Simulation summary

| Formula | Space group | Case | Theory | Remark | Result | lab value |
|---|---|---|---|---|---|---|
| Ta2Ag | Cmmm | neutral Ta vacancy (14-fold site), 36-atom cell, Ag-rich | DFT-PBE | - | defect formation energy 2.30 eV | - |
| CdNiO<sub>6</sub>Ti<sub>2</sub> | R3 | Bi<sub>Cd</sub> defect, site fraction 1/4 | PW91 | - | calculated widest gap near the Fermi level 1.086 eV; calculated gap between filled and empty levels 0.000 eV | - |
| Mg<sub>2</sub>S<sub>3</sub>Sn | Immm | (010)-oriented surface, slab thickness = 11.0 Å | optB86b-vdW | - | electron affinity 2.82 eV | - |
| Cu<sub>2</sub>Sb | P4/nmm | - | r2SCAN+SOC | doubtful: it includes the strain energy of another functional's geometry | energy of formation 0.04 eV/atom | formation enthalpy -12 kJ/mol (thermochemical compilation) |